compound & symmetry & system & method & remark & result & experiment \\
\hline
(10-10) Ti3TaSn2 surface & P-3m1, trigonal & 16.1 Å thick layer & rVV10 & - & average DOS within approximately ±0.2 eV of the Fermi level 0.922 states/eV per atom & - \\
Nb2Pd9Zn & P4/mmm, tetragonal & neutral palladium-on-niobium antisite (Pd_{Nb}), 24-atom host supercell, chemical potentials taken from the elemental phases & PBEsol & - & E_f 1.74 eV & - \\
CrAlSe3 & P21/m, monoclinic & atomically thin sheet, 2 monolayers & r2SCAN+rVV10 & - & cleavage energy E_cl 0.24 J m⁻² & - \\
plutonium tribromide & Cmcm, orthorhombic & - & PBEsol+U & doubtful & average DOS within approximately ±0.4 eV of the Fermi level 0.002 states/eV per atom & - \\
GaAlSb2 & Cm, monoclinic & - & PBEsol & - & V/N 28.9 Å^3/atom & - \\
CaPtP & Pmc21, orthorhombic & - & r2SCAN & - & ΔH_f -1.29 eV/atom & - \\
(010) Cu2ZnSiS3Se surface & Cm, monoclinic & 11.1 Å thick layer & PET-MAD-S 1.6 (machine-learned potential) & - & specific surface energy 0.60 J m⁻² & - \\
(11-20) SrMgAu2Ge2 surface & P-3m1, trigonal & 8.9 Å thick layer & r2SCAN & doubtful & average DOS within approximately ±0.2 eV of the Fermi level 0.470 states/eV per atom & - \\
ZrNbSn2Te7Se & Pm, monoclinic & - & r2SCAN+D3(BJ) & - & V/N 31.0 Å^3/atom & - \\
YSc2N3 & Pmmn, orthorhombic & - & PBEsol & - & lowest optical phonon frequency at Γ (imaginary shown as negative) 132.1 cm^-1 & - \\
(10-10) YNi2Ga surface & R-3m, rhombohedral & 11.8 Å thick layer & r2SCAN & - & specific surface energy 1.71 J m⁻² & - \\
VGeSb & - & (100) thin film, about 7 Å thick, orientation given in the ordered crystal's axes, with tantalum in place of the outermost vanadium & PBEsol & - & average DOS within approximately ±0.2 eV of the Fermi level 0.813 states/eV per atom & - \\
(10-10) NbAuSe2 surface & P63/mmc, hexagonal & 8.9 Å thick layer & HSE12s+SOC & doubtful: it includes the strain energy of another functional's geometry & specific surface energy 0.84 J m⁻² & - \\
mullite-type Bi2Al4O9 & - & chromium at the aluminum position (Cr_{Al}) (4-fold site), site fraction 1/8 & DD-r2SCANH & - & calculated maximum gap around the Fermi energy 3.983 eV; calculated ε(lowest unoccupied) − ε(highest occupied) 3.983 eV; total spin magnetic moment of the cell 3 Bohr magnetons; largest atomic spin magnetic moment 2.450 Bohr magnetons & - \\
WMoS3Se & P2/m, monoclinic & - & LDA & - & average electron effective mass 0.58 m_e & - \\
InGa2Te2Se & Cm, monoclinic & atomically thin sheet, 2 monolayers & optB88-vdW & - & electron affinity 3.82 eV & - \\
Mg3Cd3Zn2O8 & Amm2, orthorhombic & neutral zinc-on-magnesium antisite (Zn_{Mg}) (site 3 of 3), 32-atom host supercell & SOGGA11-X & - & calculated maximum gap around the Fermi energy 3.918 eV; calculated ε(lowest unoccupied) − ε(highest occupied) 3.918 eV & - \\
Cs4BeP2 & R-3m & (11-20) surface, 9.0 Å film & PBEsol & - & electron affinity 1.84 eV & - \\
Cd2Zn4S2Te3Se & Cm & - & HSE06 & - & density 5.235 g/cm³; avg. NN distance r_NN 2.497 Å; unit-cell parameter a 21.92 Å; b-axis lattice constant 4.238 Å; c 7.335 Å; lattice angle β of the conventional cell 109.5 deg & - \\
LaCoNi & P-6m2, hexagonal & - & HSE06 & doubtful: the average over energy may be far from the value at the Fermi level itself, and can even change the other way & average DOS within approximately ±0.4 eV of the Fermi level 0.436 states/eV per atom & - \\
Ag2MoBr6 & - & neutral Ag vacancy in a sheet, 36-atom cell, from the pure elements & r2SCAN & - & E_f 0.81 eV & - \\
MnCoPtNi6 & Cm, monoclinic & - & PBEsol & - & density 10.91 g/cm³; avg. NN distance r_NN 2.445 Å; unit-cell parameter a 7.960 Å; b-axis lattice constant 3.538 Å; c 7.541 Å; lattice angle β of the conventional cell 108.6 deg & - \\
LaCoC & P42/mmc, tetragonal & neutral interstitial carbon (C_{i}), 24-atom host supercell & r2SCAN & - & average DOS within approximately ±0.4 eV of the Fermi level 0.561 states/eV per atom & - \\
(10-10) SrCa2O3 surface & P-3m1, trigonal & 9.0 Å thick layer & sX-LDA & - & electron affinity 2.53 eV & - \\
Ge5SiC & Imm2, orthorhombic & indium at the germanium position (In_{Ge}) (site 7 of 10), with 10% indium & HSE06 & doubtful & average DOS within approximately ±0.4 eV of the Fermi level 0.097 states/eV per atom & - \\
rhombohedral tetracesium lead hexabromide & - & indium at the lead position (In_{Pb}), site fraction 1/4 & r2SCAN+rVV10 & - & total spin magnetic moment of the cell 1 Bohr magnetons; largest atomic spin magnetic moment 0.389 Bohr magnetons & - \\
Ba2ZnO3 & C2/c, monoclinic & cobalt at the zinc position (Co_{Zn}), site fraction 1/4 & r2SCAN & - & substitution energy E_sub 1.01 eV & - \\
Ti4InSbN2 & P-6m2 & neutral N interstitial, 32-atom cell & r2SCAN & - & displacement d_max of the most displaced host atom 0.482 Å & - \\
Ti3Ta2C4 & C2/m, monoclinic & - & HSEsol & - & average DOS within approximately ±0.4 eV of the Fermi level 0.258 states/eV per atom & - \\
Al2GaS3 & C2/m, monoclinic & - & TASK & - & calculated VBM–CBM gap 2.68 eV & - \\
Sr3ScIn12 & P4/mmm & neutral Sr vacancy (site 2 of 2), 32-atom cell, from the pure elements & HSE06 & doubtful: it includes the strain energy of another functional's geometry & E_f 1.97 eV & - \\
cubic zinc peroxide & - & niobium at the zinc position (Nb_{Zn}), site fraction 1/8 & r2SCANh & doubtful & calculated maximum gap around the Fermi energy 1.533 eV & ZnO2 (Pa-3): band gap 4.6 eV (nanostructure, optical absorption) \\